{"compound": "ZrSiS", "space_group": "P4/nmm", "system": "+1.2% (001) biaxial strain", "measured": "unstrained ZrSiS (tetragonal PbFCl-type, P4/nmm): highest zone-centre phonon = 347 cm⁻¹ (single crystal, 300 K, Raman spectroscopy)", "method": "DFT (PBE)", "remark": "without LO-TO splitting", "top zone-centre optical mode [cm⁻¹]": 338}
{"compound": "RbKLu2S4", "space_group": "C2/m", "method": "PET-OMat-S (machine-learned potential)", "K0 [GPa]": 45}
{"compound": "RhO2", "space_group": "Fm-3m", "method": "LAK", "DOS within ~0.2 eV of EF [states/eV per atom]": 0.445, "mean magnitude of the group velocity on the Fermi surface [10⁵ m/s]": 4.637}
{"compound": "Hg3Zn5S8", "space_group": "P3m1", "system": "(0001)-plane biaxial strain: +3%, cell clamped out of plane", "method": "DFT (PBE)", "energy relative to the unstrained structure [meV per atom]": 15.06, "average in-plane stress (tensile positive) [GPa]": 3.516}
{"compound": "Hf2WSiO8", "space_group": "R3m", "method": "r²SCAN+rVV10", "remark": "doubtful: a missing or small moment may come from starting with too little spin, or none", "DOS within ~0.4 eV of EF [states/eV per atom]": 0.374}
{"compound": "WSTe", "space_group": "Cm", "system": "under uniaxial strain of -1.6% in the [100] direction", "method": "PBE+D3(BJ)", "hole effective mass (harmonic mean over directions) [m_e]": 0.995, "energy relative to the unstrained structure [meV per atom]": 0.811, "uniaxial stress (tension positive) [GPa]": -0.784}
{"compound": "InGa3Al2N6", "space_group": "Cm", "method": "MACE-MPA-0 (machine-learned potential)", "heat of formation [eV/atom]": -0.7}
{"compound": "Ga2InP2Sb", "space_group": "P3m1", "method": "DFT (PBE)", "K0 [GPa]": 57}
{"compound": "YCd4SbO4", "space_group": "P4/mmm", "method": "DFT (PBE)", "VRH shear modulus G [GPa]": 27.42, "isotropic Young's modulus in the Voigt–Reuss–Hill (VRH) scheme [GPa]": 73.38, "C11 [GPa]": 114.9, "C12 [GPa]": 79.05, "C13 [GPa]": 47.85, "C33 [GPa]": 106.7}
{"compound": "Ruddlesden-Popper Sr2ZrO4", "space_group": "I4/mmm", "method": "PET-MAD-S 1.6 (machine-learned potential)", "volume [Å³/atom]": 15}
{"compound": "cubic PbTiO3", "system": "Pm-3m starting model", "measured": "PbTiO3 (P4mm): volume = 12.63 Å³/atom (diffraction)", "method": "DFT-LDA", "volume [Å³/atom]": 12}
{"compound": "Cu6SeS5", "space_group": "Cm", "method": "PET-OMat-S (machine-learned potential)", "VRH shear modulus G [GPa]": 22.48, "isotropic Young's modulus in the Voigt–Reuss–Hill (VRH) scheme [GPa]": 61.54, "Hill-averaged Poisson ratio": 0.369, "speed of sound (longitudinal, polycrystalline) [km/s]": 4.685, "transverse sound velocity vt of the polycrystalline aggregate [km/s]": 2.136, "θD from elastic constants [K]": 276.5}
{"compound": "Sc2GaN3", "space_group": "P-3m1", "method": "DFT (PBEsol)", "lattice parameter a [Å]": 3.124, "c-axis lattice parameter [Å]": 7.492, "theoretical density [g cm⁻³]": 5.288, "mean nearest-neighbour distance [Å]": 2.183}
{"compound": "orthorhombic tridymite (SiO2)", "space_group": "C2221", "system": "under uniaxial strain of +1% in the [010] direction", "measured": "unstrained SiO2 (C2221): volume = 15.08 Å³/atom (diffraction)", "method": "DFT (PBE)", "volume [Å³/atom]": 16}
{"compound": "ZrN", "space_group": "P63/mmc", "measured": "ZrN (Fm-3m): formation enthalpy = -87 kcal/mol (298 K)", "method": "DFT (PBE)", "remark": "doubtful: it includes the strain energy of another functional's geometry", "heat of formation [eV/atom]": -1.7}
{"compound": "Mg3SSe2", "space_group": "Imm2", "method": "DFT (PBE)", "volume [Å³/atom]": 26}